Q: What does HSE06 give for Hf₃ZnO in Cmcm, No. 63 (on the lattice of Hf3NiO)?
A: The theoretical electronic band gap is 0.00 eV.

Q: What does HSE06+D3 give for HfTiS₃Se in Pm, No. 6 (+1.5% biaxial strain in the (100) plane)?
A: The theoretical electronic band gap is 0.97 eV.

Q: What does HSE06 give for Cu₆Hf₂TaAs₆ in P3̄1m, No. 162?
A: The theoretical electronic band gap is 0.00 eV.

Q: What does HSE06 give for Mg₃Cd₃S₄Se₂ in P3m1, No. 156 (-3% biaxial strain in the (0001) plane)?
A: The theoretical electronic band gap is 2.21 eV.

Task: estimate the HSE06 result for Mg₄SnSe₅ in R3̄m, No. 166.
Answer: theoretical electronic band gap 1.39 eV

Task: estimate the HSE06 result for CuPt-ordered InAs₀.₅Sb₀.₅ (at 4 GPa).
Answer: theoretical electronic band gap 0.00 eV
Experiment gives InAs0.5Sb0.5 (alloy, zinc blende, F-43m) a band gap of 0.11 eV (film, 5 K, magneto-infrared transmission).

Q: What does LDA give for Na₃VTe₄ in R3m, No. 160 (at 4.5 GPa)?
A: The theoretical electronic band gap is 0.00 eV.

Q: What does HSE06 give for Ta5VRhNi in P1?
A: The theoretical electronic band gap is 0.00 eV.

Q: What does r2SCAN+D3(BJ)-ATM give for Mg₂Sc₆O in Fm3̄m, No. 225 (-3.6% biaxial strain in the (001) plane, other dimensions held)?
A: The theoretical electronic band gap is 0.00 eV.

Q: What does vdW-DF-cx give for MgZnSSe in P2/m, No. 10 (at 3 GPa)?
A: The theoretical electronic band gap is 0.00 eV.

Task: estimate the HSEsol result for V₁₀NbW in C2/m, No. 12 (C2/m order).
Answer: theoretical electronic band gap 0.00 eV

Task: estimate the v2-sregTM result for Ba₂Pt₄CuGe₃ in P4̄m2, No. 115.
Answer: theoretical electronic band gap 0.00 eV

Task: estimate the TASK result for Sc₂ZrTaN₄ in P2/m, No. 10.
Answer: theoretical electronic band gap 0.00 eV

Q: What does HSE06 give for Hf₃TiTa₄Si₄ in Amm2, No. 38 (-2% uniaxial strain along [010])?
A: The theoretical electronic band gap is 0.00 eV.

Task: estimate the GLLB-SC result for RbLiCuAs in P2₁/m, No. 11 (+3% biaxial strain in the (001) plane, other dimensions held).
Answer: theoretical electronic band gap 1.86 eV

Q: What does r2SCAN give for HfSe3 in P21/m?
A: The theoretical electronic band gap is 0.53 eV.
In the lab, it shows a band gap of 1.02 eV.

Task: estimate the PBEsol result for CuTa₂O₆ in P4₂/mnm, No. 136 (-3% uniaxial strain along [110]).
Answer: theoretical electronic band gap 0.00 eV
Measurements on unstrained CuTa2O6 (phase not stated) find a band gap of 2.4 eV (approximate).

Task: estimate the HSEsol result for CdAsP in C2, No. 5 (at 2 GPa).
Answer: theoretical electronic band gap 0.00 eV

Q: What does DD-r2SCANH give for NaRhSe₂ in R3̄m, No. 166?
A: The theoretical electronic band gap is 1.32 eV.

Q: What does HSE06 give for ScNbNi₄Al₂ in P6̄m2, No. 187?
A: The theoretical electronic band gap is 0.00 eV.

Q: What does AM05 give for Zr₄NiGa in P4/mcc, No. 124 (at 6 GPa)?
A: The theoretical electronic band gap is 0.00 eV.

Q: What does PBEsol give for Zr₃Ga₃Al₂ in Pmmm, No. 47?
A: The theoretical electronic band gap is 0.00 eV.

Task: estimate the LDA result for KCdPS₄ in I4̄, No. 82.
Answer: theoretical electronic band gap 2.50 eV

Q: What does r2SCAN give for scheelite LuNbO4 in I41/a (+2.4% biaxial strain in the (001) plane)?
A: The theoretical electronic band gap is 4.10 eV.